Computed values

At the MACE-MPA-0+D3(BJ) (machine-learned potential) level, ordered In<sub>0.25</sub>Ga<sub>0.75</sub>P<sub>0.75</sub>As<sub>0.25</sub> in Amm2 (ε_[001] = +0.5%, uniaxial) shows a volume of 22.3 Å³/atom.

At the DFT-PBEsol level, Hf<sub>2</sub>Au<sub>3</sub>Ag intermetallic in P4mm shows a volume of 18.0 Å³/atom.

According to DFT-HSE06, L12 Mn<sub>3</sub>Ge in Pm-3m (remark: doubtful) has a volume of 16.7 Å³/atom.

At the DFT-PBEsol level, Ge in P43212 shows a volume of 20.4 Å³/atom. When it is measured, the volume is 20.45 Å³/atom (diffraction).

At the DFT-HSE06 level, HfScInAl in I4/mmm shows a volume of 20.4 Å³/atom.

According to DFT (LDA), LaScNi2Sn2 in P-3m1 (at 3 GPa) has a volume of 19.2 Å³/atom.

According to PET-OMat-S (machine-learned potential), Sc2TiGeN in P4/mmm has a volume of 15.8 Å³/atom.

At the DFT-r2SCAN level, the silver zinc tin telluride Ag<sub>2</sub>ZnSnTe<sub>4</sub> in I-4 (ε<sub>biax</sub> = +0.75% in the (001) plane) shows a volume of 32.3 Å³/atom.

At the EAM (force field) level, WPt<sub>4</sub>Al<sub>3</sub> intermetallic in P4/mmm (remark: doubtful: it relaxed to a cell whose proportions differ from the given one's by over 8%) shows a volume of 15.4 Å³/atom.

According to DFT (LDA), Fe3Se4 in Fd-3m (at 5 GPa) (remark: doubtful) has a volume of 15.7 Å³/atom. Experimentally, Fe3Se4 (C2/m) at ambient pressure has a volume of 17.70 Å³/atom (diffraction).

According to MS-PBEl, La<sub>4</sub>Au<sub>3</sub>Zn intermetallic in P4/mmm (at 8 gigapascals) has a volume of 23.8 Å³/atom.

At the DFT-HSE06 level, Hf<sub>6</sub>Sc<sub>2</sub>In intermetallic in Immm shows a volume of 22.8 Å³/atom.

At the DFT-r2SCAN level, tetragonal strontium molybdate (ε<sub>biax</sub> = +1.5% in the (001) plane) shows a volume of 14.9 Å³/atom. In experiments on unstrained SrMoO4 (I41/a), the volume is 14.55 Å³/atom (diffraction).

According to PET-OMat-S (machine-learned potential), the zirconium cobalt germanide ZrCo<sub>2</sub>Ge in Immm has a volume of 14.0 Å³/atom.

At the DFT-PBEsol level, BaSrMg in F-43m shows a volume of 49.6 Å³/atom.

According to DFT-r2SCAN, InGaAsBi in P-4m2 has a volume of 30.1 Å³/atom.

According to vdW-DF3-opt1, pyrite-type SiO2 in Pa-3 (at 3 GPa) has a volume of 7.4 Å³/atom. Experiment gives SiO2 (P3121) at ambient pressure a volume of 12.56 Å³/atom (diffraction).

According to DFT-PBEsol, Zr<sub>4</sub>C<sub>2</sub>SbS in P-6m2 has a volume of 16.2 Å³/atom.

According to DFT (LDA), Sn<sub>2</sub>Si<sub>5</sub>C in Cmm2 has a volume of 19.6 Å³/atom.

At the DFT-r2SCAN level, the rubidium silver aluminum chloride Rb<sub>2</sub>AgAlCl<sub>6</sub> in Fm-3m shows a volume of 25.7 Å³/atom.

According to DFT-PBEsol, WSiGe in P3212 has a volume of 14.1 Å³/atom.

According to DFT-PBEsol, the cadmium mercury zinc sulfide Cd<sub>3</sub>HgZn<sub>2</sub>S<sub>6</sub> in P3m1 has a volume of 22.9 Å³/atom.

According to DFT-PBEsol, indium monosulfide (InS) in Pnnm has a volume of 23.1 Å³/atom. Experimentally, it has a volume of 23.29 Å³/atom (diffraction).

At the DFT-r2SCAN level, TaZnPtNi intermetallic in I-4m2 shows a volume of 14.2 Å³/atom.

According to OFR2, TiMoSiGe in Pmm2 has a volume of 15.2 Å³/atom.

According to MACE-MPA-0 (machine-learned potential), TiV<sub>3</sub>Rh<sub>2</sub>Pt<sub>2</sub> intermetallic in Fmmm has a volume of 14.3 Å³/atom.

At the PET-OMAD-S (machine-learned potential) level, loellingite iron diarsenide (at 8 gigapascals) shows a volume of 14.0 Å³/atom. When FeAs2 (Pnnm) at ambient pressure is measured, the volume is 15.19 Å³/atom (diffraction).

According to DFT-r2SCAN, indium(I) sulfide (In<sub>2</sub>S) in Cmcm (ε<sub>biax</sub> = -1.5% in the (001) plane) has a volume of 24.1 Å³/atom.

At the DFT-PBEsol level, Pb5STe4 in R3m shows a volume of 41.2 Å³/atom.

According to r²SCAN+D3(BJ)-ATM, La3AuIn2 in P4/mmm has a volume of 29.1 Å³/atom.

According to DFT-r2SCAN, ZrNiAuAl in P-3m1 has a volume of 16.5 Å³/atom.

According to DFT-HSE06, the copper nickel tin antimonide Cu<sub>4</sub>Ni<sub>2</sub>Sn<sub>3</sub>Sb<sub>3</sub> in R32 has a volume of 18.3 Å³/atom.